Computed values

MgZnO2 [P3m1], -0.8% uniaxial strain along [0001] / PBE / calculated min. direct gap 1.732 eV; vs experimental value: MgZnO2 (alloy, P63mc): band gap = 4.5 eV (film)
TaVO5 [P1], on the lattice of TaNbO5 / PBEsol0 / calculated min. direct gap 3.770 eV